Simulation summary

According to DFT (PBEsol), SnGeSb₄Te₈ (Cm) ((001) plane strained biaxially by -1.2%) has a calculated E_gap of 0.00 eV.
At the MACE-MPA-0+D3(BJ) (machine-learned potential) level, YSc₂InN₄ (R3m) shows an atomic volume of 12.4 A^3/atom.
At the DFT (PBEsol) level, tetranickel nitride (P4̄3m) (under biaxial strain of +2% in the (001) plane, other dimensions fixed) shows a D(E) averaged from about 0.2 eV below to about 0.2 eV above EF of 0.920 states/eV per atom, an elastic strain energy of 9.817 meV per atom and a mean in-plane stress σ∥ (positive = tensile) of 7.303 GPa.
At the SevenNet-l3i5 (machine-learned potential) level, Mg₃CdZn₄O₈ (Pm) ([001] axis strained uniaxially by -1%) shows an atomic volume of 12.8 A^3/atom.
According to DFT (PBE), orthorhombic barium plumbate has a formation energy per atom of -1.69 eV atom⁻¹.
At the DFT (PBEsol) level, SnSi2 (P3m1) shows a D(E) averaged from about 0.4 eV below to about 0.4 eV above EF of 0.099 states/eV per atom.
According to DFT (LDA), YSc₂AlN₄ (C2/m) has a formation energy per atom of -2.16 eV atom⁻¹.
According to rev-vdW-DF2, CrTaS₄ (P6̄m2) ((0001) plane strained biaxially by +1.5%) has a D(E) averaged from about 0.2 eV below to about 0.2 eV above EF of 0.481 states/eV per atom, an elastic strain energy of 5.824 meV per atom and a mean in-plane stress σ∥ (positive = tensile) of 3.562 GPa.
According to HSEsol, molysite (iron(III) chloride) (R3̄) has a calculated smallest valence-to-conduction band gap at the same k-point of 2.978 eV and a highest spin moment of any atom of 4.080 μ_B. When it is measured, the ordered moment is 4.3 μB (for Fe, 4.2 K, neutron diffraction).
According to EAM (force field), Co₂PdNi (Cmmm) has an incompressibility of 167 GPa.
At the DFT (PBE) level, HfZr₂TiN₄ (Pmm2) ([100] axis strained uniaxially by -1.5%) shows a calculated E_gap of 0.00 eV.
At the DFT (r2SCAN) level, Ge₂Si (P3m1) shows an atomic volume of 21.8 A^3/atom.